DFT results

| Crystal | Space group | Case | Method | Result | lab value |
|---|---|---|---|---|---|
| orthorhombic HfTe₅ | Cmcm | +3% axial strain in the [001] direction | rev-vdW-DF2 | calculated band gap Eg 0.00 eV | unstrained HfTe5 (Cmcm): band gap = 0.01 eV (single crystal, 4.2 K, magneto-infrared Landau level spectroscopy) |
| tetragonal La₂Ag₃Al₄Ge | P4̄m2 | - | LAK | density of states within about 0.2 eV of the Fermi energy 0.369 states/eV per atom | - |
| rhombohedral Sc₂Rh₄ZnAl | R3̄m | - | PET-OMat-S (machine-learned potential) | E_form -0.92 eV atom⁻¹ | - |
| cubic RaO | F4̄3m | - | DFT-PBEsol | atomic volume 27.7 A^3/atom | - |
| tetragonal NbWPd₈ | P4/m | - | DFT-r2SCAN | atomic volume 15.1 A^3/atom | - |
| CoSe2 | C2/m | at 3 GPa | DFT-r2SCAN | density of states within about 0.2 eV of the Fermi energy 0.286 states/eV per atom | - |
| C6H14AgN4O12 | P-1 | +2% biaxial strain in the (001) plane | DFT-r2SCAN | calculated band gap Eg 0.00 eV | - |
| orthorhombic PbCd₂HgSe₄ | Ama2 | - | DFT-HSE06 | calculated band gap Eg 1.24 eV | - |